monoclinic aluminum(III) oxide (space group C2/m, #12) by DFT (r2SCAN) (remark: without LO-TO splitting) → top zone-centre optical mode 968 cm^-1 [measured: Al2O3 (corundum, R-3c): highest zone-centre phonon = 751 cm⁻¹ (ceramic, Raman backscattering)]
kesterite Ag2SnTe4Zn, temperature: 300 by Boltzmann equation in PET-MAD, on a structure that the potential relaxed and DFT didn't → average lattice thermal conductivity at room temperature from the Boltzmann transport equation with a machine-learned potential 1.93 W m-1 K-1, largest principal value of the lattice thermal conductivity tensor at room temperature (machine learning interatomic potential, phonon BTE) 1.94 W m-1 K-1, lattice thermal conductivity along the least conductive direction at room temperature (BTE, machine-learned potential) 1.91 W m-1 K-1, ratio of largest to smallest principal lattice thermal conductivity at room temperature from the phonon Boltzmann equation with a machine-learnt potential 1.02, average lattice thermal conductivity without isotope scattering at room temperature from the Boltzmann transport equation with a machine-learned interatomic potential 1.94 W m-1 K-1, mode-averaged relative phonon linewidth ⟨Γ/ω⟩ (MLFF + BTE, 300 K) 3.12 %
K7NaSn2Ge6 (space group Pa-3) by hybrid DFT (HSE06) → calculated energy band gap 1.9 eV
tetragonal C5Ti4V (space group I4/m, #87) by DFT (r2SCAN) → formation energy ΔE_cp relative to the most competing phases 12 meV per atom, density of states at the Fermi level 0.26 per eV per atom
orthorhombic MgO4Ta2 (space group Pnnm, #58) by hybrid DFT (HSE06) → calculated smallest valence-to-conduction band separation at the same k-point 2.55 eV, calculated band gap in the presence of spin-orbit coupling 2.29 eV, calculated density 9.66 g/cm^3, formation energy ΔE_cp relative to the most competing phases 39 meV per atom
rhombohedral aluminium perrhenate (space group R3, #146) by r2SCANh → formation enthalpy -1.9 eV atom⁻¹
(1 0 0) orthorhombic lutetium tungstate surface by DFT (r2SCAN) → VBM depth below vacuum 8.3 eV
hexagonal N4NbSi2 (space group P6_3/mmc, #194) by DFT (r2SCAN) → calculated smallest valence-to-conduction band separation at the same k-point 0.61 eV
CoCrO3 (space group R-3) by hybrid DFT (HSE06) → calculated energy band gap 3.8 eV
tetragonal AuGePd5 (space group P4/mmm, #123) by DFT (r2SCAN) → formation enthalpy -0.3 eV atom⁻¹
(10-14) rhombohedral AlGaLa2O6 surface (space group R-3, #148) by DFT (r2SCAN) → VBM depth below vacuum 6.4 eV
orthorhombic oxygen difluoride (space group Aea2, #41) by r2SCANh → calculated smallest valence-to-conduction band separation at the same k-point 5.19 eV, calculated density 1.93 g/cm^3, formation energy ΔE_cp relative to the most competing phases 82 meV per atom
(0 0 1) monoclinic AsCa2NaS4Y2 surface (space group C2/m, #12) by r2SCAN+rVV10 → specific surface energy 0.8 J/m²
orthorhombic CaMoO3 by r2SCAN+U → calculated smallest valence-to-conduction band separation at the same k-point 1.29 eV, calculated band gap in the presence of spin-orbit coupling 1.23 eV
orthorhombic B4FeMnNi2 (space group Pmm2, #25) by DFT (r2SCAN) (remark: the magnetic order is undecided) → max. atomic moment 2.04 Bohr magnetons, saturation magnetic polarisation J_s 0.09 T, modulus of the electron spin polarization P(E_F) 23 %, energy of the lowest non-ferromagnetic order relative to the ferromagnetic state -71 meV per magnetic atom
cubic CuIn5S8 (space group F-43m, #216) by DFT (r2SCAN) → calculated density 4.81 g/cm^3, formation energy ΔE_cp relative to the most competing phases -7 meV per atom, cohesive energy of the solid 3.56 eV atom⁻¹ [measured: Cu0.5In2.5S4 (alloy, spinel, Fd-3m): density = 4.85 g/cm³ (X-ray density)]